First-principles data

We ran r2SCAN meta-GGA on Zn₃MnS₄ (I4̄2m, No. 121) and found that its volume per atom is 20.1 Å^3/atom. We ran r2SCAN+U on YMo16O44 (P1) and found that its volume per atom is 15.6 Å^3/atom. When Ca3Co2O7 (Cmc21) is calculated with r2SCAN+U, the volume per atom is 10.9 Å^3/atom. We ran r2SCAN meta-GGA on Ta8CN7 (Fm-3m) and found that its volume per atom is 10.7 Å^3/atom. When CsCl-type MgPd (Pm-3m) is calculated with r2SCAN meta-GGA, the volume per atom is 15.7 Å^3/atom. When it is measured, the volume is 15.78 Å³/atom (diffraction). We ran r2SCAN meta-GGA on Nb₃GaC (Cmcm, No. 63) and found that its volume per atom is 14.9 Å^3/atom. When Cu3AsSe4 (Pmn21) is calculated with r2SCAN meta-GGA, the volume per atom is 21.3 Å^3/atom. When MgSb₂Se₄ (Cmc2₁, No. 36) is calculated with r2SCAN+rVV10, the volume per atom is 26.9 Å^3/atom.